According to r2SCAN+rVV10, Ta2VSnSe8 [#156] (-1% strain applied along the [11-20] axis) has a volume of 23.1 Å³ per atom.

At the PBEsol+D3(BJ) level, RbMgAuTe2 [#119] shows a volume of 28.3 Å³ per atom.

According to r2SCAN, CoNi2O4 spinel [#227] has a volume of 9.6 Å³ per atom.

At the PET-OMat-S (machine-learned potential) level, IrCu [#221] shows a volume of 13.2 Å³ per atom.

According to r2SCAN, NbMoSi2C4 [P3m1] has a volume of 12.0 Å³ per atom.

At the HISS level, VRh8 [#139] (under 3 GPa) shows a volume of 13.1 Å³ per atom.

At the OFR2 level, GeSe [#194] ((10-10) plane strained biaxially by -1.2%) shows a volume of 21.7 Å³ per atom. Experimentally, unstrained GeSe (Pnma) has a volume of 22.91 Å³/atom (diffraction).

According to MACE-MPA-0 (machine-learned potential), Y3Co2Sn3 [#12] ((001) plane strained biaxially by -2.25%) has a volume of 21.8 Å³ per atom.

At the PBEsol level, Pt2CuAl [#10] (-2% strain applied along the [001] axis) shows a volume of 14.0 Å³ per atom.

According to rev-vdW-DF2, Ti5S2Se8 [#12] has a volume of 21.0 Å³ per atom.

According to LDA, TiRh2Al [#225] has a volume of 13.6 Å³ per atom.

At the PET-OMAD-S (machine-learned potential) level, GeIn2S2Te2 [Pmm2] (at 0.5 GPa) shows a volume of 24.9 Å³ per atom.

At the MS2 level, Rb3CoH6 [#225] shows a volume of 15.5 Å³ per atom.

At the r2SCAN level, NbFe2Ni5 [#139] shows a volume of 11.7 Å³ per atom.

According to HSE06, Hf3Nb3Pt2 [#25] (-4.5% strain applied along the [010] axis) has a volume of 17.7 Å³ per atom.

At the PBEsol level, FeNi2Ga [#123] shows a volume of 11.3 Å³ per atom.

According to SOGGA, Hf3AlN2 [Immm] has a volume of 14.4 Å³ per atom.

At the optB86b-vdW level, WN2 [#166] shows a volume of 9.8 Å³ per atom.

According to PET-OMAD-S (machine-learned potential), TiHf3S6Se2 [#166] has a volume of 21.8 Å³ per atom.

According to MACE-MPA-0 (machine-learned potential), CsPbI3 [Cmcm] has a volume of 48.9 Å³ per atom. Experiment gives CsPbI3 (Pnma) a volume of 44.39 Å³/atom (293 K, diffraction).

According to CHGNet 0.3.0 (machine-learned potential), Rh5Al3 [#65] has a volume of 13.9 Å³ per atom.

According to mBEEF, CaCoGe [#129] (under 3 GPa) has a volume of 18.0 Å³ per atom.

According to PET-MAD-S 1.6 (machine-learned potential), Ti2Pd3NiGe3 [Amm2] has a volume of 15.1 Å³ per atom.

According to r2SCAN+D3(BJ), Sn2Ta2SSe7 [#156] ((0001) plane strained biaxially by -0.8%) has a volume of 23.6 Å³ per atom.